Pb2BaP2 (space group No. 164) by PET-OMat-S (machine-learned potential) -> modulus of rigidity (Hill average) 11.54 GPa, aggregate Young's modulus Y (VRH) 30.70 GPa, C11 61.47 GPa, C12 22.34 GPa, C13 9.35 GPa, C33 65.78 GPa
zinc-blende AlAs (space group F-43m) by DFT (LDA) -> modulus of rigidity (Hill average) 40.76 GPa, aggregate Young's modulus Y (VRH) 103.6 GPa, C11 111.8 GPa, C12 57.09 GPa, C44 53.23 GPa; vs measured: shear modulus 44 GPa, Young's modulus 116 GPa, C11 119.9 GPa (zincblende), C12 57.5 GPa (zincblende), C44 59.9 GPa (zinc blende, 77 K)
SnSiO4 (space group F-43m) by DFT-PBEsol -> modulus of rigidity (Hill average) 22.69 GPa, aggregate Young's modulus Y (VRH) 63.66 GPa, C11 124.3 GPa, C12 101.9 GPa, C44 36.27 GPa
AlGaInSb3 (space group No. 156) by DFT-PBE (remark: doubtful) -> modulus of rigidity (Hill average) 20.92 GPa, aggregate Young's modulus Y (VRH) 53.98 GPa, C11 70.84 GPa, C12 35.33 GPa, C13 21.55 GPa, C33 87.05 GPa
ordered Hf0.2Ti0.8N (space group No. 87) by PET-OMat-S (machine-learned potential) -> modulus of rigidity (Hill average) 145.6 GPa, aggregate Young's modulus Y (VRH) 368.9 GPa, C11 485.0 GPa, C12 155.1 GPa, C13 142.0 GPa, C33 526.6 GPa; vs measured: Hf0.2Ti0.8N (alloy, Fm-3m): Young's modulus 447 GPa (film, Berkovich nanoindentation)
W3Nb2C2N3 (space group No. 187) by MACE-MPA-0 (machine-learned potential) -> modulus of rigidity (Hill average) 113.0 GPa, aggregate Young's modulus Y (VRH) 303.8 GPa, C11 506.4 GPa, C12 254.8 GPa, C13 198.4 GPa, C33 606.4 GPa
NbInSr2N4 (space group No. 12) by PET-MAD-S 1.6+D3(BJ) (machine-learned potential) -> modulus of rigidity (Hill average) 92.92 GPa, aggregate Young's modulus Y (VRH) 232.4 GPa
ordered In0.25Sc0.75N (space group No. 123), lattice parameters set to YSc3N4 values by PET-OMat-S (machine-learned potential) -> modulus of rigidity (Hill average) 110.8 GPa, aggregate Young's modulus Y (VRH) 269.0 GPa, C11 327.9 GPa, C12 35.20 GPa, C13 105.2 GPa, C33 261.6 GPa